Crystal & Space group & measured & Functional & Remark & ΔH$_f$ [eV atom⁻¹] \\
\hline
Ti$_3$Pt$_3$GeSi$_2$ & P$\bar{6}$2m, #189 & - & PET-OMat-S (machine-learned potential) & - & -0.87 \\
Sr2ZrTiO6 & P4mm & - & MACE-MPA-0 (machine-learned potential) & - & -3.31 \\
BAlSbAs & P1, #1 & - & DFT-LDA & doubtful: it includes the strain energy of another functional's geometry & 0.11 \\
Cd$_2$GeSiO$_6$ & R3, #146 & - & LAK & doubtful: it includes the strain energy of another functional's geometry & -1.99 \\
ζ-FeZn$_{13}$ & - & - & SevenNet-l3i5 (machine-learned potential) & - & -0.05 \\
Sn$_3$Pb$_5$Si$_4$ & P3m1, #156 & - & GGA-PBEsol & - & 0.32 \\
Sn$_4$S$_7$Se & R3m, #160 & - & PET-MAD-S 1.6 (machine-learned potential) & - & -0.51 \\
Cd$_5$Se$_4$Te & Imm2, #44 & - & optB88-vdW & - & -0.56 \\
CuZn3O4 & Pm & - & GGA-PBE & - & -1.14 \\
CSi$_5$ & Amm2, #38 & - & GGA-PBEsol & doubtful: it includes the strain energy of another functional's geometry & 0.28 \\
In3GaTe4 & Cmmm & - & PET-MAD-S 1.6 (machine-learned potential) & - & -0.36 \\
Ca$_3$BAsO$_3$ & P6$_3$/mmc, #194 & - & r2SCAN+D3(BJ)-ATM & doubtful: it includes the strain energy of another functional's geometry & -2.66 \\
SrAl$_2$ZrO$_6$ & R32, #155 & - & PW91 & doubtful: it includes the strain energy of another functional's geometry & -3.10 \\
NiCu3As2 & P-4m2 & - & MACE-MPA-0 (machine-learned potential) & - & -0.05 \\
D022 Mn$_3$Ga & - & - & r²SCAN & doubtful: it includes the strain energy of another functional's geometry & -0.15 \\
Ti2P4Se & P-6m2 & - & LAK & doubtful: it includes the strain energy of another functional's geometry & -0.08 \\
ZnO & P6$_3$/mmc, #194 & ZnO (zincite, P63mc): formation enthalpy -348.28 kJ/mol, or -1.8048 eV/atom (298 K) & r2SCAN+D3(BJ) & - & -1.34 \\
Ge$_2$Zn$_3$As$_2$O$_2$ & I4/mmm, #139 & - & GGA-PBEsol & - & -0.36 \\
Ge$_2$Ga$_2$S$_5$ & P$\bar{3}$m1, #164 & - & SevenNet-l3i5 (machine-learned potential) & doubtful: it includes the strain energy of another functional's geometry & -0.35 \\
sinoite (Si$_2$N$_2$O) & - & formation enthalpy -888 kJ/mol (powder, 298.15 K, Knudsen-cell mass spectrometry) & GGA-PBEsol & - & -1.67 \\
Ti$_2$V$_2$Si$_3$Ge & Pm, #6 & - & r2SCAN+rVV10 & doubtful: it includes the strain energy of another functional's geometry & -0.54 \\
Cd$_2$SSe & Amm2, #38 & - & SevenNet-l3i5 (machine-learned potential) & doubtful: it includes the strain energy of another functional's geometry & -0.41 \\
Fe2Ir3PdNi2 & Pmm2 & - & PET-OMat-S (machine-learned potential) & not the ground state & -0.02 \\
Cr3MnSe4 & P2/m & - & GGA-PBEsol & not the ground state & -0.27 \\